γ-indium monoselenide
functional: r2SCAN+D3(BJ)
energy of formation: -0.67 eV/atom
measured: formation enthalpy -118 kJ/mol, or -0.611 eV per atom (at 298 K)

C12H12Cl4N2Pt in P-1
functional: HISS
calculated smallest direct gap: 2.495 eV

Al4Co5Fe in P4/mmm, pressure: 5 GPa
functional: DFT-r2SCAN
density of states within about 0.2 eV of the Fermi level: 0.276 states/eV per atom
spin polarisation near the Fermi level: 38.91 %
largest spin moment on one atom: 2.959 μB

cooperite (platinum(II) sulfide)
functional: GW (G₀W₀@PBE)
calculated smallest direct gap: 1.215 eV
measured: band gap 0.64 eV (thermal gap)

Cr2GaNaO8 in C2/m, +2.4% (100) biaxial strain
functional: DFT-PBEsol
mean electron mass: 2.30 m_e

Pd5Mo in Cmmm
functional: DFT-r2SCAN
calculated band gap: 0.00 eV

RuGe in C2/m, on the lattice of CoGe
functional: DFT-HSE06
calculated band gap: 0.00 eV
measured: unstrained RuGe (B20 cubic, P213): band gap 0.15 eV (ceramic, electrical resistivity)

V2Hf2SiGe in I4mm
functional: DFT-HSE06
calculated band gap: 0.00 eV

Cr2VTa5 in I4/mmm
functional: DFT-HSE06
density of states within about 0.2 eV of the Fermi level: 0.890 states/eV per atom

Nb3Co2Ge4 in C2/m
functional: DFT-HSE06
density of states within about 0.2 eV of the Fermi level: 0.367 states/eV per atom
spin polarisation near the Fermi level: 7.86 %
largest spin moment on one atom: 1.231 μB

Sn2CaBa3O8 in P-3m1
functional: rigid-ion Morse (force field)
volume: 18.0 Å³/atom

Zn2CaCs2S4 in C2/m, +1% uniaxial strain parallel to [010]
functional: SevenNet-l3i5 (machine-learned potential)
energy relative to the unstrained cell: 0.391 meV/atom
uniaxial stress, positive in tension: 0.448 GPa

MoRb4S4 in P-43m
functional: MACE-MPA-0 (machine-learned potential)
lowest optical phonon at the zone centre (negative if imaginary): 23.74 cm⁻¹

Al2GaIn3As6 in C222
functional: SevenNet-l3i5 (machine-learned potential)
remark: without LO-TO splitting
top optical phonon: 324 cm-1

Mg4SSe2Te in C222, C222 order
functional: DFT-HSE06
density: 3.198 g/cm³
mean distance to the nearest neighbour: 2.540 Å
lattice constant a: 5.985 Å
lattice constant b: 18.05 Å
lattice constant c: 11.96 Å

Fe3U2Ge in P63/mmc
functional: DFT-PBEsol
energy of formation: -0.29 eV/atom

ZnCd2Mg2S5 in Cm
functional: HSE06+BSE
refractive index at 589 nm with excitons: 2.509

MnRu2In3 in P4/mmm
functional: MS1
density of states within about 0.2 eV of the Fermi level: 0.414 states/eV per atom
spin polarisation near the Fermi level: -23.95 %
largest spin moment on one atom: 3.474 μB

IrCu in I41/amd
functional: SevenNet-0 (machine-learned potential)
volume: 13.3 Å³/atom

Ti3ZrS3Se5 in Cm
functional: r2SCAN+D3(BJ)
shortest distance from S to its first shell of neighbours: 2.424 Å
longest distance from S to its first shell of neighbours: 2.517 Å

Zn6CoIr in Pmm2
functional: MACE-MPA-0 (machine-learned potential)
shear modulus (Hill average): 37.61 GPa
Young's modulus (Hill average): 102.2 GPa
Poisson's ratio (Hill average): 0.359
longitudinal speed of sound in a polycrystal: 4.168 km/s
transverse speed of sound in a polycrystal: 1.954 km/s
elastic Debye temperature: 274.6 K

NiPt4Mn4 in I4/mmm
functional: DFT-PBEsol
remark: not the ground state
volume: 13.6 Å³/atom

Ga3N2P in R3
functional: DFT-r2SCAN
volume: 14.1 Å³/atom

Li5HF4 in R-3m, +4.5% biaxial strain in the (0001) plane, other dimensions held
functional: mBJ
mean electron mass: 0.98 m_e